Computed values

Formula	Space group	System	Functional	Remark	Computed band gap [eV]	expt.
L21 TaNi<sub>2</sub>Al	-	-	HSE06	-	0.0	band gap = 0 eV (Heusler, a metal, no gap)
Sn3PbTe4	Pm-3m	-	WC	-	0.0	-
MgZn<sub>3</sub>O<sub>4</sub>	P-4m2	-	HSE06	-	2.8	Mg0.25Zn0.75O (alloy, wurtzite, P63mc): band gap = 3.8 eV (film, 300 K, optical absorption)
SrSiSn3	Fmm2	on the lattice of SrAlSn3	r2SCAN	-	0.0	-
HfPt<sub>3</sub>S<sub>3</sub>Se<sub>5</sub>	Pm	-	HSE06+D3(BJ)	-	0.4	-
CsRb<sub>3</sub>K<sub>2</sub>As<sub>2</sub>	P3m1	-	HSE06	-	0.5	-
AlB2-type MgB2	P6/mmm	-1.5% uniaxial strain along [11-20]	HSE06	doubtful: the cell isn't fully relaxed	0.0	unstrained MgB2 (P6/mmm): band gap = 0 eV (a metal, no gap)
Ag<sub>2</sub>CuSiTe<sub>4</sub>	I-42m	+2% uniaxial strain along [001]	LDA	-	0.0	-
Ga4P3As	P-43m	-	HSE06	-	2.0	GaP0.75As0.25 (alloy, F-43m): band gap = 2.12 eV (300 K, indirect, single-crystal epitaxial film, optical measurement)
AgCuIn<sub>2</sub>Se<sub>4</sub>	I-4	+4.5% shear strain between [001] and [100]	HISS	-	1.3	AgCuIn2Se4 (alloy, I-42d): band gap = 1.14 eV (film, optical absorption)
Ba2Cd4P2SbAs	I4mm	-	PBEsol	doubtful: the gap is so narrow that the bands may be crossed or inverted	0.1	-
GaIn<sub>4</sub>P<sub>2</sub>As<sub>3</sub>	Imm2	+3% biaxial strain in the (001) plane	rVV10	-	0.0	-
CuPd	P3m1	on the lattice of RhPd	HSEsol+SOC	-	0.0	unstrained CuPd (Pm-3m): band gap = 0 eV (metallic, no gap)
AlTaO4	C2/m	on the lattice of GaTaO4	r2SCAN	-	4.6	-
Ba<sub>2</sub>ZrSnO<sub>6</sub>	Fm-3m	-	evGW0@r²SCAN	-	6.5	BaZr0.5Sn0.5O3 (alloy, Pm-3m): band gap = 4.2 eV (UV-vis diffuse reflectance at room temperature)
AgCdInS3	Cm	-	HSE06	-	1.3	-